Formula & Symmetry & System & Theory & Mean atomic volume [Å3/atom] & experimental value \\
\hline
Hg₄As₂S & #123 & - & PET-OMat-S (machine-learned potential) & 25.6 & - \\
zinc blende cadmium telluride & - & - & Stillinger-Weber (force field) & 34.0 & volume = 34.01 Å³/atom (diffraction) \\
RbYS₂ & #166 & (112̄0)-plane biaxial strain: +2% & PET-OMAD-S (machine-learned potential) & 27.2 & unstrained RbYS2 (R-3m): volume = 26.95 Å³/atom (302 K, diffraction) \\
Y₃InN₄ & #65 & - & MACE-MPA-0+D3(BJ) (machine-learned potential) & 14.0 & - \\